First-principles data

orthorhombic AlPd2Sr (space group Pmmn), (010)-oriented surface, film thickness 10.3 Å by DFT-PBEsol (remark: doubtful) → average DOS within approximately ±0.2 eV of the Fermi level 0.383 states/eV per atom
tetragonal Cu8Fe (space group I4/mmm) by DFT-r2SCAN (remark: not the ground state) → average DOS within approximately ±0.2 eV of the Fermi level 0.523 states/eV per atom, degree of spin polarisation around EF -45.01 %, largest local magnetic moment (spin contribution) 3.100 μ_B
orthorhombic ordered Ga0.6Al0.4P0.6Sb0.4 (space group Imm2), (100)-oriented surface, film thickness 8.1 Å by HISS → computed Eg^dir 1.867 eV
La4H3FCl8 (space group Imm2) by HSE06+D3 → mean F–neighbor distance (3 nearest neighbors) 2.370 angstrom
triclinic AlY3La4O12 (space group P-1) by DFT-PBEsol (remark: doubtful) → directionally averaged hole effective mass (harmonic mean) 2.339 m_0
triclinic selenium disulfide (SeS2) (space group P1), Te_Se defect (site 1 of 2), 1-in-12 replacement by PBEsol+D3(BJ) (remark: doubtful: it includes the strain energy of another functional's geometry) → ΔE_sub 0.01 eV
tetragonal Cu2PuSi2 (space group I4/mmm), Ni_Cu defect, 1-in-10 replacement by DFT-PBEsol (remark: not the ground state) → lattice parameter a 3.938 angstrom, lattice parameter c 9.836 angstrom, mean dopant–neighbour distance over the 4 closest atoms 2.302 angstrom, atomic volume change ΔΩ/Ω0 -0.523 %
orthorhombic Cu2BaS2, (001)-oriented surface, film thickness 5.1 Å by DFT (LDA) → E_vac − E_VBM 3.96 eV
anti-Ruddlesden-Popper Sr4Sb2O by MS-PBEl → directionally averaged hole effective mass (harmonic mean) 0.312 m_0
orthorhombic Ni6Pt2FeMn3 (space group Pmm2), Ag_Mn defect (next to 1 Fe, 8 Ni and 3 Pt), 1-in-6 replacement by DFT-PBEsol → lattice parameter a 3.549 angstrom, lattice constant b 5.181 angstrom, lattice parameter c 7.826 angstrom, mean dopant–neighbour distance over the 12 closest atoms 2.625 angstrom, atomic volume change ΔΩ/Ω0 1.454 %
TiNbNi2 (space group Imma) by PET-OMat-S (machine-learned potential) → aggregate shear-wave velocity VS 2.787 km/s, θD from elastic constants 385.4 K
cubic Laves phase Co2Ta, vanadium at the cobalt position, 1-in-16 replacement by DFT-r2SCAN → lattice parameter a 6.780 angstrom, mean dopant–neighbour distance over the 6 closest atoms 2.393 angstrom, atomic volume change ΔΩ/Ω0 1.055 %
Sn3Se4 (space group R-3m), sheet, 1 layer by r2SCAN+rVV10 → computed bandgap energy 0.00 eV
stannite-type SnCdCu2Te4, Ca_Cd defect, 1-in-4 replacement by DFT-PBEsol → ΔE_sub -1.54 eV
orthorhombic Mo6W5Ta (space group Immm), neutral V_Mo defect (next to 2 Ta and 6 W), 24-atom supercell, referenced to the pure elements by PET-MAD-S 1.6 (machine-learned potential) → defect formation energy 3.35 eV
Ba2PtNi (space group R3m), (11-20) surface, 4.3 Å film by DFT-HSE06 (remark: doubtful) → WF 2.57 eV
monoclinic Nb2TaCaO8 (space group Cm) by DFT-r2SCAN → average DOS within approximately ±0.4 eV of the Fermi level 0.263 states/eV per atom, formation energy referenced to the Cm phases of CaNb3O8 and CaTa3O8 -5.408 meV per atom
trigonal Al2BP2As (space group P3m1), (11-20)-oriented surface, film thickness 7.4 Å by DFT-PBEsol → E_vac − E_VBM 5.39 eV
monoclinic Rb3As2 (space group C2/c), neutral H_i defect, 30-atom supercell by DFT-r2SCAN → average DOS within approximately ±0.4 eV of the Fermi level 0.745 states/eV per atom
hexagonal Ir2B3 (space group P63/mmc), (10-10)-oriented surface, film thickness 8.0 Å by PET-OMat-S (machine-learned potential) → surface energy γ 1.57 J m⁻²
magnesium metasilicate post-perovskite, Ta_Mg defect, 1-in-12 replacement by N12 → total spin magnetic moment of the cell 1 μ_B, largest local magnetic moment (spin contribution) 0.666 μ_B
VMoSb4 (space group Cm), Bi substituting for Sb (next to 2 Mo, 3 Sb and 1 V), 1 in 24 by DFT-PBEsol → ΔE_sub 0.68 eV
monoclinic Sr3Si2As4 (space group C2/c), (001)-oriented surface, film thickness 9.3 Å by DFT-PBEsol → E_vac − E_VBM 4.21 eV
ferberite (iron tungstate) (space group P2/c) by DFT-HSE06 → largest local magnetic moment (spin contribution) 3.562 μ_B; vs measured: ordered moment 4.75 μB (for Fe, at 30 K, by neutron diffraction, on a powder)